Simulation summary

## D019 Al3Ti
HSE06 results
formation energy: -0.35 eV/atom
experimental value: Al3Ti (I4/mmm): formation enthalpy = -34 kcal/mol

## ZnIrNb (P-6m2)
PET-MAD-S 1.6 (machine-learned potential) results
shear modulus (Hill average): 57.93 GPa
Young's modulus (Hill average): 158.2 GPa
elastic constant C11: 347.4 GPa
elastic constant C12: 175.2 GPa
elastic constant C13: 89.89 GPa
elastic constant C33: 368.9 GPa

## GaAl2InPAs3 (Pm)
r²SCAN-L results
energy of mixing from GaAl3PAs3 and GaIn3PAs3 in the Pmm2 structure: 6.691 meV/atom

## Zr2CS MAX phase, -3% (10-10) biaxial strain
HSE03 results
calculated band gap: 0.00 eV
experimental value: unstrained Zr2CS (211 MAX phase, hexagonal, P63/mmc): band gap = 0 eV (metallic, no gap)